ScGe2SbTe5 (No. 156), +3% biaxial strain in the (0001) plane / DFT (LDA) / strain energy per atom: 13.50 meV per atom / mean in-plane stress (negative in compression): 2.474 GPa
GeSi3 (No. 160), +2% biaxial strain in the (0001) plane / DFT-PBE (remark: without LO-TO splitting) / top zone-centre optical mode: 466 1/cm; vs lab value: Si0.75Ge0.25 (diamond-type random alloy, Fd-3m): highest zone-centre phonon 502 cm⁻¹ (film, 300 K, Raman scattering)
PbSnF4 (C2221), -1% biaxial strain in the (010) plane / DFT (r2SCAN) / strain energy per atom: 1.702 meV per atom / mean in-plane stress (negative in compression): -1.000 GPa
CdZnO2 (P3m1) / DFT (LDA) / V/N: 13 A^3/atom
2H-stannic sulfide (No. 164), -1.6% biaxial strain in the (0001) plane / HSE06@PBE / theoretical Eg^dir: 2.708 eV; vs lab value: unstrained SnS2 (P-3m1): smallest direct gap 2.88 eV (optical measurement)
Ge2Sb2SeTe4 (No. 8) / DFT-PBE (remark: doubtful: it includes the strain energy of another functional's geometry) / formation energy per atom: -0.1 eV per atom
Si3Sb4 (P63/m) / PET-OMat-S (machine-learned potential) (remark: without LO-TO splitting) / top zone-centre optical mode: 321 1/cm
Mg5Ge3O8 (Cm), at 1 GPa / GLLB-SC / average electron effective mass: 0.65 m_0